DFT results

PBEsol predicts that scandium orthoarsenate (ScAsO4) in P21/c has a total (electronic + ionic) dielectric constant of 25.7.
r2SCAN gives Pb6STe5 in P-3m1 a cell parameter a of 4.554 Å, a c-axis length of 22.29 Å, a mass density of 7.936 g/cm3 and a mean nearest-neighbor separation of 3.203 Å.
SOGGA gives GeNbTa in I4mm a DOS within ~0.2 eV of E_F of 0.521 states/eV per atom and a mean carrier speed at the Fermi energy of 4.923 10⁵ m/s.
r2SCAN gives dicesium zinc tetrachloride (Cs2ZnCl4) in I4/mmm a mass density of 3.604 g/cm3, a mean nearest-neighbor separation of 2.752 Å, a cell parameter a of 5.123 Å, a c-axis length of 16.61 Å and a ⟨d⟩ from the Zn site to its 6 NNs of 2.504 Å. Measurements on Cs2ZnCl4 (Pnma) find a density of 3.329 g/cm³ (pycnometry).
HSE06 predicts that NbRh in P4/mmm (+1.6% (100) biaxial strain) has a V/N of 15.7 Å^3/atom. Experimentally, unstrained NbRh (P4/mmm) has a volume of 15.38 Å³/atom (diffraction).
LDA gives MoSiGe in P3212 an E_form of -0.35 eV per atom.
PET-OMat-S (machine-learned potential) gives LiPtTaZn in F-43m an E_form of -0.45 eV per atom.
r2SCAN predicts that Ba2O6TiZr in Fm-3m (+1.5% strain along [111], no Poisson relaxation) has a ΔE vs. the undeformed cell of 2.963 meV atom⁻¹ and a σ (uniaxial, tension positive) of 4.546 GPa.
WC gives CoCu4Sn in F-43m (remark: not the ground state; doubtful) a largest single-site spin moment (m_max) of 1.264 μB.
HSE06 gives MgHgZn2Te4 in P-4m2 (remark: without LO-TO splitting) a highest optical phonon frequency at Γ of 282 1/cm.
optB88-vdW predicts that GaLaPdSn in R3m has an E_form of -0.75 eV per atom.
PET-OMat-S (machine-learned potential) gives tellurium (Te) in P3121 (+1.5% shear, axes [0001] and [1-100]) (remark: without LO-TO splitting) a highest optical phonon frequency at Γ of 133 1/cm. As measured, unstrained Te (P3221) has a highest zone-centre phonon of 142 cm⁻¹ (Raman).
HISS gives Al4As3InN2 in R3m (using the InGa4N2As3 cell parameters) a calculated band-gap energy of 0.00 eV.
PBEsol predicts that AuGa2Mg4Pt3 in C2 has a DOS within ~0.2 eV of E_F of 0.321 states/eV per atom.
mBEEF gives InPt5 in P-62m (+1.6% (0001) biaxial strain) a DOS within ~0.2 eV of E_F of 1.040 states/eV per atom, a ΔE vs. the undeformed cell of 5.728 meV atom⁻¹ and a mean in-plane stress σ_∥ (positive = tensile) of 3.653 GPa.
HSE06 gives C4Cr2MoSi in P3m1 a calculated band-gap energy of 0.00 eV.
PBEsol predicts that HfNbTi2N4 in Cmmm has a Debye temperature derived from elastic moduli of 702.5 K.
r2SCAN predicts that MnP-type nickel monosilicide in Pnma ((100) plane strained biaxially by +2%, remaining dimensions unchanged) (remark: without LO-TO splitting) has a highest optical phonon frequency at Γ of 390 1/cm. As measured, NiSi (Pnma) has a highest zone-centre phonon of 398 cm⁻¹ (film, Raman scattering at room temperature).
r2SCAN gives Ag4PdSr in P-6m2 (-1% (10-10) biaxial strain) a DOS within ~0.2 eV of E_F of 0.284 states/eV per atom, a ΔE vs. the undeformed cell of 1.934 meV atom⁻¹ and a mean in-plane stress σ_∥ (positive = tensile) of -1.470 GPa.
PBEsol predicts that MgZr2Rh in P4mm has a B_0 of 99 GPa.
HSE06 gives Ti4PtS5Se5 in P3m1 a DOS within ~0.4 eV of E_F of 0.154 states/eV per atom.
PBEsol predicts that HfRhPtMg in I-4m2 has a DOS within ~0.2 eV of E_F of 0.323 states/eV per atom, a mean carrier speed at the Fermi energy of 6.384 10⁵ m/s, a Hill-averaged shear modulus G_H of 62.53 GPa, an E_VRH of 167.4 GPa, a single-crystal elastic constant C11 of 228.5 GPa and a single-crystal elastic constant C12 of 120.5 GPa.
r2SCAN predicts that ordered MgS0.5Te0.5 in R3m (+1.5% (0001) biaxial strain) has a lowest optical phonon frequency at Γ (imaginary shown as negative) of 66.81 1/cm, a lattice thermal conductivity at 300 K, averaged over x, y and z of 11.09 W/(m K), a lattice thermal conductivity perpendicular to the c axis at 300 K of 12.26 W/(m K), a κ_L along the c axis at 300 K of 8.741 W/(m K) and a Tr(κ_L)/3 at 300 K with zero isotopic mass variance of 11.72 W/(m K).
AM05 gives MgY2Li in P4mm a V/N of 26.2 Å^3/atom.